Ba3Ga2Si2 in C2/m, In substituting for Si, 1 in 10 | r2SCAN+SOC | electronic density of states near the Fermi level (within about 0.4 eV) 0.431 states/eV per atom
Sr₂AuAg₃Al₄ in P-4m2, neutral Al vacancy defect (Vac_{Al}) (site 2 of 3), vs. pure elements, 30 atoms/cell | PBEsol | E_f 1.34 eV
NbSi₃C₄ in Pm, substitutional P on the C site (P_{C}) (site 1 of 8), on 1 of 16 sublattice sites | PBEsol | electronic density of states near the Fermi level (within about 0.4 eV) 0.209 states/eV per atom
ramsdellite TiO2 in Pnma, Se substituting for Ti, 1 in 8 | r2SCAN | substitutional energy 8.45 eV
Fe2Pt2Pd5 in C2/m | MACE-MPA-0 (machine-learned potential) | lowest q = 0 optical phonon frequency ν_opt (minus sign if imaginary) 73.44 cm-1
Pt₅Pd₂Zn in Pbam, substitutional Mn on the Pt site (Mn_{Pt}) (site 3 of 3), with 10% manganese | PBEsol+DMFT | long-time d-shell moment in the paramagnet (maximum over sites) 3.885 Bohr magnetons | maximum instantaneous local moment of a d shell 3.984 Bohr magnetons
Y₂GeSb(001) surface in Cmcm, 4.1 Å thick | SG4 | electron affinity (EA) 3.14 eV
Au5Ag4Ge in P4/mmm, (101) surface, 11.4 Å film | PET-OMat-S (machine-learned potential) | E_surf 0.77 J/m2
B2 MnPd in Pm-3m, Li substituting for Pd, 1 in 16 | r2SCAN | substitutional energy 0.93 eV
MgCd₂Hg₄Te₇ in P1, substitutional In on the Cd site (In_{Cd}) (site 2 of 2), on 1 of 4 sublattice sites | PBEsol+D3(BJ) (remark: doubtful: it includes the strain energy of another functional's geometry) | substitutional energy 0.62 eV
La₂Ni₂Ga(100) surface in Cmmm, 5.9 Å thick | HSE06 (remark: doubtful: it includes the strain energy of another functional's geometry) | E_surf 1.14 J/m2
Ba₂LaRuO₆ in R-3 | PBEsol+DMFT (remark: not the ground state) | long-time d-shell moment in the paramagnet (maximum over sites) 2.403 Bohr magnetons | maximum instantaneous local moment of a d shell 2.711 Bohr magnetons
Al₂S₃ in Cmc2₁ | r2SCAN+D3(BJ) | atomic volume 19.4 Å3/atom
V2TiMoO8 in Cmm2 | r2SCAN | total magnetic moment per atom 0.33 μB per atom
GdNiP in P6₃/mmc, substitutional Al on the Ni site (Al_{Ni}), on 1 of 12 sublattice sites | PBEsol | electronic density of states near the Fermi level (within about 0.4 eV) 0.506 states/eV per atom | DOS spin polarization near EF 3.32 % | net magnetic moment of the simulation cell (spin only) 86.14 Bohr magnetons | max. atomic spin moment ms 7.029 Bohr magnetons
VMoO₅ in P4/n | PET-OMat-S (machine-learned potential) | atomic volume 14.6 Å3/atom [experimental value: volume 13.30 Å³/atom (diffraction)]